DFT results

| formula | space group | system | method | remark | result | measured |
|---|---|---|---|---|---|---|
| Ga2TeS | P-3m1 | +6.75% shear strain between [1-100] and [0001] | HSEsol | - | theoretical bandgap energy 1.39 eV | - |
| B1 Ga1 N1 Sb1 | Cm | - | DFT (r2SCAN) | - | a-axis lattice constant 5.984 Å; b-axis length 3.457 Å; unit-cell edge length c 5.833 Å; calculated density 5.954 g/cm^3; nearest-neighbor distance averaged over all atoms 1.861 Å; mean bond length at the Sb site for 3-fold coordination 2.234 Å | - |
| Ge1 N4 O2 Ti3 | P1 | - | DFT (PBEsol) | - | VRH shear modulus G 30.65 GPa; Young's modulus (Voigt–Reuss–Hill average) 82.65 GPa; max. Γ phonon freq. (computed cell) 878.7 cm⁻¹; alloy formation enthalpy from the Cmc21 parent compounds Ge2N2O and Ti2N2O 30.50 meV atom⁻¹; Poisson's ratio νH in the Hill approximation 0.348; aggregate compressional wave velocity VP 6.420 km s⁻¹ | - |
| dicopper tin trisulfide (Cu2SnS3) | Cc | -0.5% uniaxial strain along [001] | DFT (PBEsol) | - | a-axis lattice constant 6.589 Å; b-axis length 11.44 Å; unit-cell edge length c 6.582 Å; calculated density 4.855 g/cm^3; nearest-neighbor distance averaged over all atoms 2.292 Å; minimum distance from S to its nearest neighbors 2.262 Å | Cu2SnS3 (Cc): a = 6.65, b = 11.53, c = 6.66 Å (powder, on the paper's own axes); unstrained Cu2SnS3 (monoclinic, Cc): density = 4.708 g/cm³ (single crystal, X-ray density) |
| hcp aluminum | P6_3/mmc | +0.8% uniaxial strain along [0001] | vdW-DF2 | without LO-TO splitting | highest Γ-point phonon frequency 259 cm⁻¹ | - |
| Ba2 Ca2 O1 P2 | I4/mmm | on the lattice of Ba2Ca2As2O | hybrid DFT (HSE06) | - | theoretical smallest direct gap 1.319 eV | - |
| Ag2CdSiSe2Te2 | C2 | - | HISS+SOC | - | theoretical bandgap energy 1.52 eV | - |
| C5 Si3 Ta1 Ti1 | P3m1 | - | DFT-LDA | - | electronic density of states near the Fermi level (within about 0.2 eV) 0.417 states/eV per atom | - |
| BiInS3 | Cmc21 | - | SCAN+rVV10 | - | theoretical smallest direct gap 1.907 eV | BiInS3 (Pnma): band gap = 1.3 eV (film, 500 nm, optical absorption) |
| Ga1 Rh2 V1 | Fm-3m | - | PET-OMat-S (machine-learned potential) | doubtful: the cell is unstable against strain in DFT | elastic modulus C11 141.7 GPa; elastic modulus C12 234.5 GPa; elastic modulus C44 87.79 GPa | - |
| Ca4P2ClBr | P2/m | on the lattice of Sr4P2ClBr | DSH | - | theoretical smallest direct gap 3.060 eV | - |
| Ba1 Cu1 Sn1 | Imm2 | - | PET-OMat-S (machine-learned potential) | without LO-TO splitting | highest Γ-point phonon frequency 137 cm⁻¹ | - |